Calculated properties

An ultrathin sheet of Sn₂ScBiSb₂Te₈ was studied in HSE (remark: doubtful: it includes the strain energy of another functional's geometry), where its ΔE_mix vs. isostructural 2D SnBiSbTe₄ and 2D SnScSbTe₄ equals 2.215 meV/atom.

MgSnO3 (R32) was studied in PBE+D3(BJ) (remark: doubtful: it includes the strain energy of another functional's geometry), where its formation energy from the elements equals -2.0 eV per atom.

Within GGA-PBEsol, a neutral N vacancy in TiN (P63/mmc) (36-atom cell) is found to have a DOS near EF (about ±0.4 eV) of 0.383 states/eV per atom.

the HfZrCN(112̄0) surface (R3m) (9.8 Å film) was studied in r²SCAN, where its γ_surf equals 3.3 J/m2.

Hf substituting for Zr in Zr4H7O (P-43m) (1 in 8) was studied in r²SCAN (remark: doubtful), where its DOS near EF (about ±0.4 eV) equals 0.284 states/eV per atom.

Within GGA-PBE, the neutral Cl self-interstitial in LiCl (Immm) (under +1.5% of biaxial strain in the (110) plane, 54-atom cell, Cl-rich) (remark: doubtful: it includes the strain energy of another functional's geometry) is found to have a ΔEf of 2.8 eV.

Within PET-OMat-S+D3(BJ) (machine-learned potential), the Ga₃SbAs₂(112̄0) surface (P3m1) (6.3 Å film) is found to have a γ_surf of 0.7 J/m2.

Within r2SCAN+D3(BJ), ZrTaS₂Se₂ (Pm) is found to have an average interlayer distance d of 6.048 Å.

InGaTe2 (P-6m2) was studied in r2SCAN+D3(BJ), where its hole effective mass (harmonic mean over directions) equals 0.234 mₑ, its Hill-averaged shear modulus GH equals 13.78 GPa, its Hill-averaged Young's modulus equals 34.32 GPa, its C11 equals 65.72 GPa, its C12 equals 18.18 GPa and its C13 equals 7.21 GPa.

Si₃GeSn₂ (I4̄m2) was studied in GLLB-SC, where its hole effective mass (harmonic mean over directions) equals 0.118 mₑ.

Within MACE-MPA-0 (machine-learned potential), the monoclinic Ba₂BiTaO₆(010) surface (12.2 Å film) is found to have a γ_surf of 0.6 J/m2.

Within PBE+D3(BJ), CaBiS2F (P4/nmm) is found to have an a-axis length of 3.925 Å, a lattice constant c of 13.74 Å, a density of 5.211 g/cm3, a mean nearest-neighbour distance of 2.510 Å and an average interlayer distance d of 13.74 Å.

Within r²SCAN, the (11-20) surface of FeCoNi (P3m1) (6.2 Å film) is found to have a DOS near EF (about ±0.2 eV) of 0.849 states/eV per atom, a DOS spin polarization near EF of -67.81 % and a largest local magnetic moment (spin contribution) of 3.134 μB.

Cd₄ZnS₅ (Cm) was studied in PW91, where its formation energy from the elements equals -0.7 eV per atom.

the diamond cubic Si(110) surface (Fd3̄m) (3.8 Å film, hydrogen-capped) was studied in PET-MAD-S 1.6 (machine-learned potential), where its surface energy referenced to the bulk and molecular H₂ equals 0.232 J/m2.

In the lab, SrSi2 (I41/amd) shows a formation enthalpy of -120.9 kJ/mol (298 K, Knudsen effusion mass spectrometry and weight loss). α-ThSi2-type SrSi₂ was studied in r²SCAN (remark: doubtful: it includes the strain energy of another functional's geometry), where its formation energy from the elements equals -0.4 eV per atom.